Simulation summary

- SnTe4 in I41/a: HSE06 calculated band gap 0.00 eV
- Ag23Hg(AsO4)7(SO4) in P1, no. 1, treated as non-magnetic: HSE06 calculated band gap 1.48 eV
- Co6OsAl in P-6m2, no. 187: r2SCAN calculated band gap 0.00 eV
- SrIr2S4 in P2_1/m, no. 11: r²SCANh calculated band gap 2.01 eV
- GeAs in C2/c: r2SCAN calculated band gap 1.49 eV [measured: GeAs (monoclinic layered, C2/m): band gap = 0.8 eV (single crystal, 77 K, scanning tunnelling spectroscopy)]
- TaS3 (tantalum trisulphide) in P-1, no. 2: r²SCAN+rVV10 calculated band gap 0.31 eV [measured: TaS3 (phase not stated): optical gap = 0.16 eV (charge density wave state, full gap 2Delta, optical conductivity)]
- Ca16La7BeSb8O48 in P1, no. 1: r²SCANh calculated band gap 1.64 eV
- Cd7Zn2S8Cl2 in P-4m2, no. 115: HSE06 calculated band gap 2.49 eV
- InSn3 in P-4m2, no. 115: PBEsol calculated band gap 0.00 eV
- Lu3Sc2Ga3O12 garnet: HSE06 calculated band gap 5.54 eV
- SrLa2O4 in Pnma, no. 62: HSE06 calculated band gap 4.71 eV
- Mn2Co8Ir10B in P-6m2, no. 187: r2SCAN calculated band gap 0.00 eV
- K4V2O7 (tetrapotassium divanadate) in P2_12_12_1, no. 19: HSE06 calculated band gap 5.42 eV
- perovskite strontium hafnium sulfide in Pnma, no. 62: evGW0 calculated band gap 2.82 eV
- Rb4Hf3Te8 in R-3m, no. 166: r²SCAN+rVV10 calculated band gap 0.38 eV
- SnCN2 in R-3m, no. 166: HSE06 calculated band gap 1.01 eV
- Li7AgCo8C32O32 in R3m: HSE06 calculated band gap 4.27 eV
- Cs20Ag2Cu8GeNb8MoTe40 in C2, no. 5: r2SCAN calculated band gap 0.57 eV
- Pt3Si in Cmcm, no. 63: r2SCAN calculated band gap 0.00 eV
- Ga2TaSbO8 in Imm2, no. 44: HSE06 calculated band gap 4.17 eV
- Yb3SiO in Pnma, no. 62: HSE06 calculated band gap 0.00 eV
- PtSbP in P2_13, no. 198: HSE06 calculated band gap 0.82 eV
- RbIrSe2 in R-3m, no. 166, start: r²SCAN: GW (G0W0@r²SCAN) calculated band gap 1.81 eV
- LaNdGa2O6 in P2_1/m, no. 11: r2SCAN (remark: 4f levels left out) calculated band gap 4.45 eV